Computed values

| crystal | symmetry | system | theory | remark | average volume per atom [Å³ per atom] | observed |
|---|---|---|---|---|---|---|
| TiTa5Ge3 | R3 | +0.8% (0001) biaxial strain | r2SCAN meta-GGA | - | 18.1 | - |
| Cr4NiGaC2 | P-6m2 | uniaxial [11-20] strain of +1.5% | DFT-LDA | - | 10.2 | - |
| NbSi6C3Ge4 | R3m | - | DFT (PBEsol) | - | 16.3 | - |
| carbon dioxide | P42/mnm | P41212 starting geometry | rVV10 | doubtful: two programs disagree under rVV10 | 14.0 | CO2 (Pa-3): volume 14.82 Å³/atom (150 K, diffraction) |
| WMo2CrC4 | Pmm2 | 67% unlike-species pairs, Pmm2 ordering | SevenNet-l3i5 (machine-learned potential) | - | 10.1 | - |
| Rb2AuNiF6 | Fm-3m | - | DFT (PBEsol) | - | 15.1 | - |
| B4P3Bi | Amm2 | - | DFT-LDA | - | 13.2 | - |
| NiPt2Al4 | C2/m | - | SevenNet-0 (machine-learned potential) | - | 15.3 | - |
| AlSc2CSn | P4/mmm | - | r2SCAN meta-GGA | - | 17.1 | - |
| Fe6Al2SnPb3 | Imm2 | under 9 GPa | r2SCAN meta-GGA | - | 16.8 | - |
| tin carbide | P63mc | uniaxial [11-20] strain of -0.8% | r2SCAN meta-GGA | - | 16.0 | - |
| TiNb3O8 | P-3m1 | - | DFT-LDA | doubtful | 11.8 | - |
| CuAlBr4 | I-4 | - | PET-MAD-S 1.6 (machine-learned potential) | - | 29.5 | CuAlBr4 (P-42c): volume 29.04 Å³/atom (293 K, diffraction) |
| Zn2SbFe3O8 | R-3m | - | optPBE-vdW | - | 11.7 | - |
| Mn2RuAuSb2 | P-4m2 | uniaxial [110] strain of +1% | r2SCAN meta-GGA | - | 20.3 | - |
| Mg2Zn4Se5Te | Cm | +2% biaxial strain in the (100) plane | HSE06 hybrid DFT | - | 25.8 | - |
| Cr3MnSe8 | R-3m | -3% (0001) biaxial strain | rev-vdW-DF2 | - | 20.0 | - |
| SnGe5SeTe5 | Cm | - | PET-OMAD-S (machine-learned potential) | - | 26.3 | - |
| H4FeNBr3 | P63 | - | DFT (PBEsol) | - | 16.0 | - |
| MnCu4S5 | I-4 | +1% (001) biaxial strain | MACE-MPA-0 (machine-learned potential) | - | 18.1 | - |
| HfSi3Se8 | C2/m | - | DFT (PBEsol) | - | 21.2 | - |
| La8As2Sb2SeS3 | C2/m | - | DFT (PBEsol) | - | 28.1 | - |
| SnSiAs2 | I-42d | - | vdW-DF-cx | - | 24.2 | - |
| CdI2-type palladium ditelluride | - | - | DFT-LDA | - | 23.5 | volume 23.90 Å³/atom (113 K, diffraction) |